Relaxed structures from a DFT study of interstitial F in LiNbO3 (R3c)

They can include metastable forms and reference structures, such as a clean host or a free molecule. Learned potentials proposed many of the starting structures, and made any amorphous part.

A periodic cell (FLi38Nb38O114, charge +5), relaxed in r2SCAN:
191
Lattice="7.7065 10.3818 4.6279 12.8441 -1.4831 -4.6279 -5.1376 11.8649 -4.6279" pbc="T T T"
O 8.229 9.028 -7.711
O 8.686 11.712 -7.504
Li 4.951 8.687 -7.01
Li 7.67 13.348 -6.971
Li 10.239 8.894 -6.929
O 5.362 10.545 -6.899
Nb 2.354 10.384 -6.347
Nb 10.269 5.933 -6.204
Nb 7.696 10.376 -6.201
Nb 10.268 14.826 -6.236
O 4.436 10.387 -5.757
O 11.954 5.746 -5.351
O 4.449 7.503 -5.406
O -0.86 10.173 -5.373
O 6.812 14.647 -5.353
O 12.103 3.018 -5.316
O 9.263 4.573 -5.347
O 6.796 5.758 -5.347
O 9.594 7.483 -5.343
O 1.616 9.011 -5.319
O 6.752 8.977 -5.299
O 11.829 9.03 -5.323
O 9.311 10.177 -5.296
O 1.883 11.883 -5.307
O 7.049 11.935 -5.323
O 12.144 11.918 -5.327
O 4.128 13.482 -5.336
O 9.305 13.49 -5.323
O 11.954 14.652 -5.346
O 9.588 16.377 -5.348
O 11.862 17.912 -5.316
Li 7.744 7.394 -4.666
Li 10.25 11.844 -4.697
Li 10.26 2.989 -4.596
Li 2.56 7.429 -4.62
Li 12.846 7.413 -4.624
Li -0.031 11.877 -4.572
Li 5.161 11.916 -4.601
Li 7.697 16.298 -4.616
Li 12.821 16.303 -4.614
F 11.814 -0.646 -4.195
Nb 12.887 13.37 -3.988
Nb 9.991 0.095 -3.889
Nb 7.672 4.383 -3.94
Nb 12.848 4.471 -3.889
Nb 5.193 8.812 -3.924
Nb -0.025 8.912 -3.901
Nb 10.28 8.866 -3.879
Nb 2.56 13.335 -3.887
Nb -2.586 13.351 -3.876
Nb 7.697 13.371 -3.926
Nb 10.198 17.769 -3.907
Nb 15.403 17.765 -3.935
O 8.351 -0.052 -3.069
O 10.887 1.55 -3.051
O 3.27 5.986 -3.061
O 8.407 5.969 -3.053
O 1.012 7.55 -3.054
O 3.473 8.73 -3.104
O 5.782 10.431 -3.112
O 16.056 10.479 -3.065
O -1.883 14.929 -3.067
O 13.707 17.585 -3.05
O 10.872 19.362 -3.088
O 5.781 1.55 -3.037
O 3.513 3.082 -3.007
O 8.675 3.087 -3.027
O 13.846 3.094 -3.045
O 6.008 4.265 -3.046
O 11.173 4.263 -3.029
O 13.542 6.001 -3.037
O 6.101 7.483 -3.014
O 11.268 7.506 -3.018
O -1.688 8.719 -3.023
O 8.585 8.7 -3.013
O 13.755 8.696 -3.037
O 0.666 10.438 -3.018
O 10.946 10.431 -3.031
O -1.578 11.983 -3.013
O 3.575 11.966 -3.042
O 8.713 11.995 -3.025
O 13.811 11.989 -3.011
O 0.885 13.169 -3.017
O 6.046 13.162 -3.022
O 11.171 13.206 -3.017
O 16.313 13.168 -3.026
O 3.241 14.883 -3.017
O 8.384 14.902 -3.032
O 13.52 14.88 -3.032
O 6.11 16.407 -3.007
O 0.986 16.467 -3.014
O 11.253 16.454 -3.029
O 16.397 16.455 -3.018
O 3.452 17.618 -3.011
O 8.549 17.616 -3.022
Li 7.675 10.396 -2.68
Li 2.566 10.366 -2.358
Li -0.01 14.845 -2.365
Li 10.256 14.905 -2.395
Li 10.326 5.883 -2.304
Li 15.397 5.954 -2.304
Li -0.018 6.104 -2.307
Li 12.813 10.335 -2.335
Li 5.134 14.8 -2.289
Li 15.434 14.828 -2.307
Li 7.623 19.218 -2.302
Li 7.632 1.555 -2.206
Li 5.11 5.917 -2.237
Nb 0.069 3.263 -1.794
Nb 7.778 7.244 -1.676
Nb 15.337 11.845 -1.661
Nb 10.329 11.984 -1.723
Nb 5.118 2.983 -1.563
Nb 10.267 2.96 -1.587
Nb 2.549 7.41 -1.629
Nb 12.837 7.392 -1.59
Nb 17.934 7.376 -1.552
Nb 5.135 11.835 -1.619
Nb -0.023 11.861 -1.591
Nb 2.574 16.324 -1.616
Nb 7.696 16.299 -1.573
Nb 12.875 16.332 -1.639
Nb 5.166 20.723 -1.615
O 1.554 6.051 -0.75
O 4.23 7.19 -0.759
O 14.535 7.206 -0.755
O 6.846 11.608 -0.757
O 17.127 11.647 -0.763
O 1.67 20.52 -0.775
O 1.983 0.03 -0.708
O 4.125 1.626 -0.711
O 1.518 2.697 -0.711
O 6.799 2.766 -0.71
O 4.449 4.523 -0.693
O 9.578 4.522 -0.726
O 6.723 6.025 -0.714
O 11.843 6.045 -0.706
O 9.376 7.251 -0.702
O 1.913 8.948 -0.714
O 6.908 8.861 -0.745
O 12.193 8.96 -0.737
O 17.31 8.965 -0.662
O 9.375 10.438 -0.739
O 4.172 10.483 -0.721
O 14.428 10.499 -0.719
O 1.681 11.68 -0.725
O 11.956 11.69 -0.738
O 9.548 13.334 -0.651
O 4.494 13.369 -0.703
O 14.732 13.401 -0.727
O 1.58 14.939 -0.708
O 6.707 14.935 -0.701
O 11.86 14.912 -0.743
O 4.239 16.12 -0.701
O 9.39 16.104 -0.731
O 1.876 17.838 -0.7
O 7.027 17.848 -0.71
O 4.144 19.414 -0.69
Li 7.633 13.308 -0.222
Li 2.766 21.974 -0.2
Li 4.997 8.795 -0.101
Li 15.358 8.834 -0.069
Li 7.688 4.415 0.033
Li 2.559 4.453 0.04
Li 10.407 8.799 0.024
Li 2.604 13.326 -0.044
Li 12.876 13.328 0.022
Li 5.142 17.796 0.026
Nb 7.851 10.113 0.294
Nb 10.42 14.85 0.622
Nb 10.27 5.879 0.728
Nb 5.127 5.964 0.733
Nb 2.539 10.401 0.672
Nb 12.78 10.449 0.672
Nb 5.12 14.857 0.709
O 5.806 7.575 1.544
O 3.471 5.803 1.614
O 10.943 7.46 1.575
O 8.688 9.003 1.572
O 13.756 8.991 1.597
O 3.695 9.14 1.58
O 11.15 10.192 1.572
O 6.144 13.457 1.63
O 8.614 14.758 1.601
O 5.816 16.372 1.602
O 8.363 11.783 1.662
O 6.348 10.632 1.85
Li 4.985 11.998 2.224
Li 7.673 7.434 2.309
Li 10.332 11.814 2.446
O 7.39 11.283 2.65

A periodic cell (FLi38Nb38O114, charge +4, atomic moments summing to 0.9 μB), relaxed in r2SCAN with forces of up to 0.12 eV/Å left:
191
Lattice="7.7065 10.3818 4.6279 12.8441 -1.4831 -4.6279 -5.1376 11.8649 -4.6279" pbc="T T T"
O 8.406 8.964 -7.689
O 6.201 10.56 -7.608
O 8.728 11.88 -7.385
Li 5.054 8.886 -6.953
Li 10.327 8.909 -6.976
O 8.403 12.945 -6.616
Nb 10.436 15.089 -6.479
Nb 10.266 5.96 -6.273
Nb 7.683 10.059 -6.292
Nb 2.567 10.356 -6.238
O 9.294 13.222 -5.592
O 9.303 4.566 -5.355
O 6.817 5.741 -5.375
O 11.95 5.768 -5.368
O 9.575 7.47 -5.366
O 11.812 9.034 -5.371
O -0.891 10.215 -5.35
O 4.262 10.155 -5.376
O 1.935 11.928 -5.356
O 12.166 11.927 -5.37
O 11.906 14.636 -5.387
O 9.571 16.33 -5.351
O 11.843 17.912 -5.37
O 12.216 2.949 -5.28
O 4.432 7.452 -5.331
O 6.709 8.861 -5.323
O 1.565 9.018 -5.35
O 9.313 10.214 -5.346
O 4.184 13.463 -5.341
O 6.863 14.596 -5.316
F 6.891 11.736 -5.208
Li 10.294 2.945 -4.641
Li 7.708 7.327 -4.568
Li 2.546 7.404 -4.619
Li 12.844 7.469 -4.621
Li 10.327 11.74 -4.577
Li 0.123 11.786 -4.642
Li 5.04 11.799 -4.588
Li 7.704 16.328 -4.64
Li 12.809 16.287 -4.605
Nb -2.244 13.388 -4.154
Nb 7.801 4.441 -3.965
Nb 12.832 4.574 -3.953
Nb 15.351 17.695 -4.009
Nb 10.251 -0.002 -3.929
Nb 0.006 8.899 -3.912
Nb 5.083 8.883 -3.88
Nb 10.297 8.883 -3.929
Nb 2.572 13.34 -3.929
Nb 12.825 13.345 -3.918
Nb 10.259 17.784 -3.919
Nb 7.629 13.41 -3.836
Li 12.726 1.759 -3.69
O 5.837 1.571 -3.068
O 10.943 1.564 -3.079
O 13.919 3.175 -3.132
O 6.046 4.325 -3.066
O 8.395 5.996 -3.06
O 10.946 10.434 -3.07
O 0.677 10.454 -3.051
O 8.697 12.007 -3.119
O 0.898 13.174 -3.053
O 11.13 13.168 -3.084
O -1.869 14.925 -3.086
O 13.503 14.899 -3.064
O 11.275 16.443 -3.051
O 3.461 17.613 -3.053
O 10.939 19.338 -3.052
O 8.615 -0.186 -3.025
O 3.568 3.104 -3.023
O 8.716 3.095 -3.019
O 11.211 4.264 -3.025
O 3.247 6.003 -3.046
O 13.549 6.045 -3.036
O 0.989 7.546 -3.038
O 6.108 7.543 -3.012
O 11.258 7.53 -3.038
O -1.686 8.72 -3.041
O 3.415 8.746 -3.029
O 8.583 8.722 -3.047
O 13.713 8.743 -3.03
O 5.79 10.437 -3.044
O 16.083 10.455 -3.042
O -1.58 12.003 -3.047
O 3.566 11.994 -3.039
O 13.825 12.003 -3.033
O 6.009 13.203 -2.989
O 16.303 13.178 -3.036
O 3.254 14.9 -3.04
O 8.424 14.866 -3.019
O 0.976 16.445 -3.041
O 6.145 16.427 -3.034
O 16.401 16.439 -3.049
O 8.592 17.607 -3.037
O 13.738 17.643 -3.038
Li 5.122 5.999 -2.372
Li 7.694 10.42 -2.354
Li 7.728 1.465 -2.303
Li 0.025 5.945 -2.331
Li 10.284 5.91 -2.268
Li 15.401 6.091 -2.323
Li 2.545 10.404 -2.299
Li 12.826 10.402 -2.295
Li 0.015 14.826 -2.271
Li 10.297 14.836 -2.301
Li 15.378 14.818 -2.321
Li 5.132 14.854 -2.269
Li 7.699 19.293 -2.309
Nb 5.27 3.118 -1.723
Nb 10.325 2.942 -1.593
Nb 2.567 7.439 -1.592
Nb 12.834 7.446 -1.576
Nb 17.969 7.404 -1.612
Nb 7.762 7.485 -1.65
Nb 5.105 11.844 -1.567
Nb -0.002 11.876 -1.615
Nb 10.258 11.872 -1.617
Nb 15.405 11.858 -1.601
Nb 2.587 16.269 -1.638
Nb 7.697 16.34 -1.576
Nb 12.84 16.312 -1.591
Nb 5.143 20.782 -1.586
O 4.286 1.58 -0.776
O 6.755 6.037 -0.757
O 1.558 6.07 -0.763
O 9.26 10.504 -0.767
O 1.636 2.747 -0.662
O 6.853 2.807 -0.744
O 4.453 4.505 -0.723
O 9.65 4.492 -0.73
O 11.852 6.067 -0.716
O 4.257 7.241 -0.742
O 9.381 7.239 -0.719
O 14.518 7.231 -0.729
O 7.013 8.949 -0.714
O 1.87 8.96 -0.704
O 12.145 8.971 -0.704
O 17.33 8.952 -0.703
O 4.126 10.488 -0.713
O 14.415 10.504 -0.723
O 19.617 10.539 -0.658
O 1.666 11.687 -0.729
O 6.805 11.687 -0.742
O 11.929 11.683 -0.741
O 17.096 11.664 -0.73
O 4.441 13.402 -0.714
O 9.586 13.403 -0.73
O 14.742 13.41 -0.723
O 11.847 14.936 -0.735
O 1.559 14.966 -0.74
O 6.705 14.96 -0.726
O 4.234 16.14 -0.718
O 9.377 16.141 -0.724
O 1.866 17.85 -0.732
O 7.012 17.868 -0.713
O 4.144 19.42 -0.73
O 1.678 20.574 -0.732
O 1.879 0.075 -0.635
Li 2.516 4.469 -0.164
Li 12.847 13.335 -0.066
Li 7.706 13.351 -0.055
Li 7.804 4.439 -0.013
Li 5.11 8.919 0.018
Li 10.267 8.918 0.028
Li 15.405 8.889 0.011
Li 2.557 13.356 0.018
Li 5.145 17.814 -0.009
Nb 5.318 5.974 0.597
Nb 10.297 5.934 0.727
Nb 2.538 10.403 0.72
Nb 7.694 10.375 0.69
Nb 12.844 10.399 0.721
Nb 5.122 14.838 0.713
Nb 10.294 14.847 0.698
O 3.517 5.907 1.567
O 5.86 7.496 1.566
O 10.948 7.477 1.613
O 13.839 9.038 1.6
O 3.578 9.057 1.59
O 8.713 9.054 1.595
O 6.042 10.226 1.605
O 11.169 10.222 1.61
O 8.413 11.928 1.554
O 6.118 13.451 1.59
O 8.606 14.663 1.589
O 5.823 16.363 1.598
Li 10.282 11.887 2.135
Li 7.749 7.44 2.292
Li 5.105 11.861 2.316
Nb 7.699 13.335 2.913
Li 7.672 10.335 4.447

A periodic cell (FLi38Nb38O114, charge +7, atomic moments summing to 1.7 μB), relaxed in r2SCAN with forces of up to 0.16 eV/Å left:
191
Lattice="7.7065 10.3818 4.6279 12.8441 -1.4831 -4.6279 -5.1376 11.8649 -4.6279" pbc="T T T"
O 8.406 8.966 -7.69
O 6.088 10.495 -7.703
O 8.573 11.689 -7.69
Li 10.314 8.908 -7.069
Li 5.061 8.941 -7.015
Li 7.715 13.347 -6.859
Nb 9.995 5.967 -6.464
Nb 7.567 10.476 -6.385
Nb 2.569 10.415 -6.229
Nb 10.31 14.838 -6.205
O 9.321 4.596 -5.354
O 6.86 5.765 -5.374
O 4.484 7.489 -5.381
O 9.613 7.504 -5.403
O 1.575 9.011 -5.391
O 6.777 9.012 -5.382
O 11.768 9.105 -5.438
O -0.899 10.237 -5.384
O 4.264 10.212 -5.396
O 9.33 10.355 -5.372
O 6.992 11.933 -5.356
O 9.264 13.504 -5.366
O 6.805 14.635 -5.357
O 9.608 16.387 -5.363
O 11.852 17.916 -5.353
O 12.035 2.962 -5.276
O 1.864 11.914 -5.326
O 12.131 11.981 -5.349
O 4.118 13.421 -5.336
O 11.97 14.674 -5.343
O 11.92 5.925 -5.089
Li 2.582 7.435 -4.815
Li 10.127 2.938 -4.685
Li -0.026 11.942 -4.667
Li 7.692 16.326 -4.744
Li 12.886 16.312 -4.703
Li 7.775 7.382 -4.578
Li 5.097 11.868 -4.578
Li 10.27 12.034 -4.598
O 12.163 7.032 -4.302
Nb 10.115 9.164 -4.152
Nb -0.012 8.987 -4.069
Nb 15.392 17.954 -4.104
Nb 12.709 4.14 -3.967
Nb 5.305 8.95 -4.026
Nb 10.178 0.06 -3.94
Nb 7.722 4.439 -3.913
Nb -2.561 13.358 -3.942
Nb 2.562 13.378 -3.92
Nb 7.687 13.352 -3.905
Nb 12.864 13.366 -3.912
Nb 10.312 17.771 -3.891
O 11.259 7.244 -3.306
O 3.368 6.092 -3.163
O 5.805 1.567 -3.054
O 13.842 3.016 -3.067
O 6.034 4.262 -3.067
O 8.638 8.7 -3.073
O 3.505 8.858 -3.097
O 16.049 10.393 -3.064
O 5.842 10.467 -3.064
O -1.576 11.998 -3.077
O 0.864 13.186 -3.052
O 13.539 14.914 -3.063
O 6.145 16.437 -3.077
O 16.3 16.429 -3.085
O 3.485 17.628 -3.056
O 13.736 17.665 -3.098
O 10.94 19.349 -3.057
O 8.551 -0.146 -3.037
O 10.945 1.522 -3.028
O 3.505 3.147 -3.019
O 8.729 3.08 -3.048
O 11.187 4.259 -2.979
F 13.696 5.768 -3.031
O 8.377 5.987 -3.039
O 0.999 7.643 -3.036
O 6.144 7.572 -3.045
O -1.586 8.7 -2.958
O 13.687 8.656 -3.018
O 0.649 10.403 -2.971
O 10.962 10.393 -3.013
O 3.571 12.024 -3.029
O 8.718 12.009 -3.037
O 13.846 11.984 -3.039
O 16.335 13.142 -3.033
O 6.036 13.189 -3.008
O 11.183 13.157 -3.035
O -1.888 14.882 -3.041
O 3.248 14.902 -3.044
O 8.425 14.885 -3.029
O 11.261 16.425 -2.982
O 1.002 16.46 -3.047
O 8.613 17.628 -3.027
Li 10.308 14.794 -2.482
Li 2.561 10.508 -2.354
Li 7.725 19.305 -2.412
Li 7.666 1.516 -2.296
O 1.186 4.849 -2.284
Li 5.203 5.936 -2.295
Li 15.477 5.859 -2.305
Li 7.725 10.42 -2.275
Li 12.814 10.384 -2.332
Li 15.346 14.721 -2.311
Li 5.119 14.849 -2.314
Li 0.009 14.887 -2.329
Li 10.189 5.812 -2.219
Nb 2.744 7.617 -1.898
Nb 17.89 7.438 -1.656
Nb 7.692 16.302 -1.716
Nb 12.993 16.458 -1.716
Nb 10.237 2.914 -1.555
Nb 5.141 2.99 -1.616
Nb 7.718 7.421 -1.612
Nb 15.374 11.81 -1.637
Nb 5.103 11.86 -1.595
Nb 10.276 11.893 -1.58
Nb -0.013 11.983 -1.635
Nb 2.555 16.319 -1.615
Nb 12.919 7.479 -1.542
Li 0.114 9.116 -1.419
O 1.469 5.684 -1.284
O 4.108 1.638 -0.751
O 11.851 6.061 -0.842
O 4.188 7.211 -0.754
O 9.418 7.233 -0.77
O 17.108 11.63 -0.775
O 11.976 14.934 -0.775
O 1.895 17.879 -0.768
O 1.669 20.626 -0.773
O 1.866 0.066 -0.746
O 1.635 2.809 -0.709
O 6.811 2.783 -0.733
O 4.465 4.53 -0.749
O 9.587 4.491 -0.736
O 6.702 6.086 -0.729
O 14.541 7.248 -0.703
O 1.884 8.881 -0.749
O 12.126 8.924 -0.713
O 17.274 8.942 -0.717
O 7.048 8.974 -0.718
O 19.552 10.449 -0.706
O 4.109 10.493 -0.734
O 9.276 10.543 -0.717
O 14.396 10.475 -0.731
O 1.629 11.661 -0.721
O 6.807 11.67 -0.741
O 11.962 11.675 -0.736
O 4.483 13.395 -0.674
O 9.598 13.443 -0.652
O 14.796 13.389 -0.744
O 1.582 14.957 -0.731
O 6.725 14.996 -0.709
O 4.254 16.13 -0.73
O 7.04 17.797 -0.673
O 4.17 19.41 -0.725
O 9.257 16.1 -0.541
Li 7.659 13.315 -0.222
Li 5.137 17.79 -0.2
Li 7.696 4.47 0.002
Li 5.132 8.887 -0.018
Li 10.242 8.919 -0.031
Li 2.577 13.327 0.002
Li 12.971 13.279 -0.036
Li 2.72 4.299 0.099
Li 15.395 8.889 0.052
Nb 10.597 14.91 0.482
Nb 5.127 5.94 0.697
Nb 10.274 5.956 0.683
Nb 2.499 10.347 0.67
Nb 7.671 10.396 0.679
Nb 12.845 10.406 0.722
Nb 5.116 14.87 0.691
Li 7.69 16.518 1.075
O 3.421 5.712 1.535
O 5.787 7.496 1.556
O 10.966 7.472 1.577
O 3.536 9.009 1.581
O 8.689 9.045 1.574
O 13.835 9.038 1.584
O 6.024 10.244 1.586
O 11.15 10.216 1.572
O 8.391 12.012 1.572
O 6.28 13.602 1.581
O 5.832 16.421 1.609
Li 7.67 7.404 2.181
Li 5.069 11.883 2.245
Li 10.288 11.915 2.279
Nb 10.247 8.949 2.955
Nb 7.668 13.196 3.018
Li 7.71 10.406 4.585

A periodic cell (FLi38Nb38O114, charge +6, atomic moments summing to 0.8 μB), relaxed in r2SCAN:
191
Lattice="7.7065 10.3818 4.6279 12.8441 -1.4831 -4.6279 -5.1376 11.8649 -4.6279" pbc="T T T"
O 8.415 8.973 -7.695
O 6.112 10.506 -7.685
O 8.583 11.699 -7.681
Li 10.328 8.935 -7.025
Li 5.084 8.958 -7.013
Li 7.718 13.358 -6.878
Nb 10.056 5.971 -6.408
Nb 7.632 10.483 -6.344
Nb 2.574 10.424 -6.231
Nb 10.298 14.844 -6.209
O 11.767 9.187 -5.454
O 9.317 4.59 -5.351
O 6.862 5.776 -5.374
O 4.483 7.496 -5.38
O 9.608 7.505 -5.411
O 1.581 9.025 -5.393
O 6.771 9.018 -5.388
O -0.889 10.241 -5.381
O 4.267 10.222 -5.394
O 9.34 10.303 -5.356
O 7.003 11.939 -5.35
O 12.139 12.016 -5.351
O 9.269 13.495 -5.364
O 11.854 17.923 -5.356
O 12.035 2.953 -5.264
O 1.863 11.922 -5.33
O 4.118 13.423 -5.339
O 6.806 14.646 -5.348
O 11.968 14.686 -5.346
O 9.607 16.375 -5.338
O 11.906 5.833 -5.092
Li 2.579 7.449 -4.81
Li 10.123 2.92 -4.666
Li -0.024 11.955 -4.663
Li 7.696 16.335 -4.725
Li 12.88 16.32 -4.702
Li 7.778 7.396 -4.586
Li 5.108 11.879 -4.583
Li 10.276 12 -4.604
O 12.224 7.014 -4.338
Nb 10.183 9.11 -4.092
Nb 15.427 17.93 -4.076
Nb 12.684 4.162 -3.964
Nb 0.003 9.008 -4.044
Nb 5.312 8.958 -4.025
Nb 10.199 0.043 -3.918
Nb 7.722 4.447 -3.913
Nb -2.551 13.368 -3.941
Nb 2.568 13.386 -3.921
Nb 7.697 13.367 -3.904
Nb 12.865 13.38 -3.913
Nb 10.303 17.794 -3.906
O 11.281 7.342 -3.287
O 3.382 6.097 -3.16
O 5.802 1.568 -3.057
O 13.861 3.037 -3.073
O 6.03 4.271 -3.07
O 1.025 7.643 -3.056
O 8.655 8.708 -3.06
O 3.514 8.862 -3.093
O 16.062 10.416 -3.067
O 5.853 10.476 -3.066
O -1.557 12.012 -3.096
O 0.867 13.213 -3.065
O 13.548 14.932 -3.065
O 6.146 16.44 -3.062
O 16.359 16.442 -3.083
O 3.488 17.637 -3.054
O 13.751 17.676 -3.089
O 10.946 19.362 -3.065
O 8.555 -0.138 -3.035
O 10.946 1.529 -3.026
O 8.723 3.087 -3.043
O 3.507 3.156 -3.022
O 11.17 4.258 -2.958
F 13.716 5.729 -2.984
O 8.383 5.996 -3.041
O 6.155 7.58 -3.047
O 13.713 8.686 -3.016
O 0.674 10.423 -2.968
O 10.969 10.423 -3.012
O 3.573 12.031 -3.03
O 8.722 12.021 -3.031
O 13.851 12.005 -3.04
O 6.043 13.199 -3.01
O 11.187 13.177 -3.026
O 16.342 13.156 -3.027
O -1.878 14.891 -3.044
O 3.255 14.908 -3.043
O 8.43 14.899 -3.028
O 1.006 16.468 -3.047
O 11.267 16.451 -2.992
O 8.616 17.641 -3.02
O -1.559 8.723 -2.94
Li 10.313 14.824 -2.493
Li 7.729 19.316 -2.398
Li 7.668 1.519 -2.299
O 1.187 4.857 -2.29
Li 5.205 5.947 -2.29
Li 10.228 5.875 -2.255
Li 15.484 5.887 -2.296
Li 7.737 10.423 -2.277
Li 12.836 10.401 -2.329
Li 2.572 10.517 -2.333
Li 15.369 14.752 -2.315
Li 0.007 14.906 -2.318
Li 5.125 14.85 -2.306
Nb 2.742 7.629 -1.892
Nb 7.688 16.321 -1.705
Nb 12.996 16.469 -1.719
Nb -0.032 2.82 -1.601
Nb 5.141 3.001 -1.615
Nb 7.723 7.425 -1.608
Nb 17.917 7.44 -1.646
Nb 12.877 7.456 -1.587
Nb 15.393 11.823 -1.633
Nb 5.111 11.869 -1.597
Nb 10.277 11.914 -1.577
Nb 0.004 12.013 -1.632
Nb 2.567 16.329 -1.613
Nb 10.236 2.93 -1.547
O 1.477 5.685 -1.286
Li 0.064 9.171 -1.334
O 4.109 1.642 -0.761
O 11.848 6.053 -0.81
O 4.187 7.214 -0.751
O 9.419 7.242 -0.762
O 1.895 8.908 -0.76
O 17.111 11.629 -0.769
O 11.977 14.942 -0.784
O 1.9 17.88 -0.759
O 1.682 20.612 -0.764
O 1.869 0.069 -0.743
O 1.644 2.813 -0.711
O 6.813 2.795 -0.739
O 4.46 4.533 -0.741
O 9.579 4.493 -0.723
O 6.703 6.091 -0.737
O 14.516 7.228 -0.736
O 12.127 8.915 -0.731
O 17.285 8.944 -0.711
O 7.053 8.981 -0.717
O 19.562 10.447 -0.701
O 4.124 10.502 -0.742
O 14.395 10.487 -0.739
O 9.284 10.552 -0.72
O 1.648 11.685 -0.721
O 6.814 11.678 -0.74
O 11.961 11.688 -0.735
O 4.491 13.407 -0.677
O 14.797 13.4 -0.745
O 1.592 14.969 -0.725
O 6.737 14.999 -0.703
O 4.263 16.139 -0.727
O 7.046 17.808 -0.664
O 4.179 19.415 -0.731
O 9.596 13.452 -0.645
O 9.27 16.109 -0.545
Li 7.661 13.321 -0.213
Li 5.142 17.797 -0.142
Li 7.696 4.481 0.008
Li 5.131 8.899 -0.007
Li 10.252 8.927 -0.024
Li 15.386 8.884 0.02
Li 2.583 13.342 0.009
Li 12.975 13.286 -0.039
Li 2.701 4.318 0.116
Nb 10.604 14.925 0.482
Nb 5.128 5.948 0.702
Nb 10.282 5.961 0.686
Nb 2.509 10.358 0.679
Nb 7.682 10.401 0.68
Nb 12.85 10.407 0.712
Nb 5.127 14.878 0.696
Li 7.704 16.523 1.088
O 3.433 5.731 1.55
O 5.801 7.504 1.554
O 10.974 7.475 1.583
O 3.554 9.024 1.579
O 8.699 9.049 1.572
O 13.838 9.041 1.576
O 11.156 10.219 1.569
O 6.039 10.255 1.592
O 8.398 12.017 1.572
O 6.281 13.599 1.584
O 5.848 16.42 1.604
Li 7.679 7.413 2.208
Li 5.079 11.891 2.256
Li 10.297 11.92 2.277
Nb 10.259 8.958 2.961
Li 7.713 10.394 4.613
